DFT results

formula; space group; observed; theory; V/N [Å³ per atom]
VFe; Imma; VFe (Pm-3m): volume 12.32 Å³/atom (diffraction); SevenNet-0 (machine-learned potential); 12
Ti2Ta3V3; Immm; -; DFT-PBEsol; 16